As measured, Ag3Sn (Pmmn) has a = 4.78, b = 5.968, c = 5.184 Å (diffraction, on the paper's own axes).
Task: estimate the DFT (PBE) result for ε-Ag3Sn.
Answer: lattice constant a 4.875 Å, lattice constant b 6.101 Å and lattice constant c 5.225 Å

Task: estimate the DFT (PBE) result for Al1 As1 Ni2 [No. 31].
Answer: density of states within about 0.2 eV of the Fermi level 0.316 states/eV per atom

Q: What does DFT (PBEsol) give for Mo1 N2 W1 [No. 156]?
A: The lattice constant a is 2.906 Å, the lattice constant c is 6.321 Å, the density is 11.06 g/cm³, the mean distance to the nearest neighbour is 1.980 Å and the shortest distance between two atoms is 1.974 Å.

Task: estimate the PBE+D3(BJ) result for Al1 In2 P3 [No. 44] (remark: doubtful: it includes the strain energy of another functional's geometry).
Answer: energy of formation -0.31 eV/atom